Computed values

With HISS, we obtain for a neutral vacancy on the Si sublattice in YPd5Si (No. 123) (28-atom cell) a density of states N(E) averaged over approximately EF ± 0.4 eV of 0.221 states/eV per atom.
Calculations on a neutral Cd vacancy (next to 6 Te) in Pb6Cd2SeTe7 (Pm) (32-atom cell, from the pure elements) with r2SCAN+SOC (remark: doubtful: it includes the strain energy of another functional's geometry) yield a defect formation energy of 1.5 eV.
Calculations on Bi replacing Sb (5-fold site) in Sr2MgPd4Sb3 (No. 115) (16.7% Bi) with r²SCAN yield a density of states N(E) averaged over approximately EF ± 0.4 eV of 0.409 states/eV per atom.
With rVV10, we obtain for a neutral vacancy on the S sublattice (site 2 of 2) in In6TeS2Se3 (No. 8) (36-atom cell, from the pure elements) a defect formation energy of 2.5 eV.
With BEEF-vdW, we obtain for RhPdBi4 (No. 123) a density of states N(E) averaged over approximately EF ± 0.4 eV of 0.477 states/eV per atom.
Calculations on a neutral Nb vacancy in Nb2PtSi2 (P4/mbm) (30-atom cell, from the pure elements) with PET-MAD-S 1.6 (machine-learned potential) yield a defect formation energy of 1.6 eV.
Calculations on Re substituting for Si in Lu2Si2O7 (C2/m) (1 in 6) with HSE06 yield a calculated largest gap near EF of 2.915 eV, a calculated E_gap (HOMO-LUMO) of 2.178 eV and a cell spin magnetic moment of 1 Bohr magnetons. Measurements on undoped Lu2Si2O7 (C2/m) find an optical gap of 7.15 eV (10 K, exciton peak in synchrotron VUV luminescence excitation).
Calculations on InAuNiSn (C2/m) with vdW-DF-cx yield a calculated E_gap of 0.0 eV.